Calculated properties

DFT-HSE06 predicts that SnGeSi4 in Cm has a lattice constant a of 13.24 Å, a lattice constant b of 3.996 Å, a lattice constant c of 5.670 Å, a density of 3.719 g/cm³, a mean distance to the nearest neighbour of 2.395 Å and a mean distance from Sn to its 4 nearest neighbours of 2.585 Å.
DFT-HSE06 predicts that In₂Si₂O₇ (indium disilicate) in P2₁/c, monoclinic has a lattice constant a of 4.708 Å, a lattice constant b of 10.33 Å, a lattice constant c of 5.416 Å, a density of 5.054 g/cm³, a mean distance to the nearest neighbour of 1.710 Å and a β of the conventional cell of 97.13 °. Measurements on In2Si2O7 (C2/m) find a density of 5112 kg/m³.
DFT-r2SCAN predicts that ordered Mg₀.₅Cd₀.₅Se₀.₂₅Te₀.₇₅ in Amm2, orthorhombic has a lattice constant a of 4.525 Å, a lattice constant b of 9.062 Å, a lattice constant c of 12.74 Å, a density of 4.673 g/cm³ and a mean distance to the nearest neighbour of 2.715 Å.
DFT-r2SCAN predicts that NbIrCo2 in P4/mmm (+0.8% biaxial strain in the (110) plane) has a lattice constant a of 3.734 Å, a lattice constant c of 3.726 Å, a density of 12.88 g/cm³, a mean distance to the nearest neighbour of 2.624 Å, a shortest distance from Ir to its first shell of neighbours of 2.624 Å and a longest distance from Ir to its first shell of neighbours of 2.657 Å.
DFT-r2SCAN predicts that NiAu₂CuSn₂ in Immm, orthorhombic (uniaxially strained by +2.25% along [001]) has a lattice constant a of 3.911 Å, a lattice constant b of 4.174 Å, a lattice constant c of 13.01 Å, a density of 11.78 g/cm³, a mean distance to the nearest neighbour of 2.692 Å and a shortest distance from Ni to its first shell of neighbours of 2.735 Å.
r2SCAN+rVV10 gives ordered Sn₀.₅Ge₀.₅S₀.₂₅Se₀.₇₅ in Pm, monoclinic (+2% biaxial strain parallel to (001)) a lattice constant a of 4.628 Å, a lattice constant b of 3.995 Å, a lattice constant c of 11.03 Å, a density of 5.305 g/cm³, a mean distance to the nearest neighbour of 2.607 Å and a shortest distance from Sn to its first shell of neighbours of 2.619 Å.
DFT-PBEsol predicts that ordered Sr₀.₅Ca₀.₅ZnSn in P3m1, trigonal has a lattice constant a of 4.652 Å, a lattice constant c of 7.792 Å, a density of 5.637 g/cm³ and a mean distance to the nearest neighbour of 2.870 Å.
DFT-r2SCAN gives Ta₃In in P4/mmm, tetragonal a lattice constant a of 3.435 Å, a lattice constant c of 6.360 Å, a density of 14.55 g/cm³ and a mean distance to the nearest neighbour of 2.871 Å.
DFT-HSE06 predicts that AgGaSeTe in Cc (at 6 GPa) has a lattice constant a of 8.537 Å, a lattice constant b of 8.532 Å, a lattice constant c of 6.905 Å, a density of 6.295 g/cm³, a mean distance to the nearest neighbour of 2.468 Å and a shortest distance from Ga to its first shell of neighbours of 2.377 Å.
DFT-r2SCAN gives Zr₂S in P-3m1, trigonal a lattice constant a of 3.528 Å, a lattice constant c of 5.658 Å, a density of 5.841 g/cm³ and a mean distance to the nearest neighbour of 2.586 Å.
r2SCAN+D3(BJ) gives orthorhombic copper germanate (-0.5% biaxial strain parallel to (001)) (remark: not the ground state) a lattice constant a of 8.208 Å, a lattice constant b of 2.922 Å, a lattice constant c of 4.869 Å, a density of 5.237 g/cm³, a mean distance to the nearest neighbour of 1.787 Å and a shortest distance from Cu to its first shell of neighbours of 1.930 Å. Experiment gives CuGeO3 (orthorhombic, paramagnetic undimerized, Pmma) a = 4.796, b = 8.466, c = 2.94 Å (295 K, Pbmm setting, X-ray and neutron powder diffraction, on the paper's own axes). Experiment gives unstrained CuGeO3 (Pmma) a density of 5.11 g/cm³.
DFT-r2SCAN gives Y₃PdAl₃Si₂ in P-62m, hexagonal a lattice constant a of 6.873 Å, a lattice constant c of 4.263 Å, a density of 4.859 g/cm³ and a mean distance to the nearest neighbour of 2.747 Å.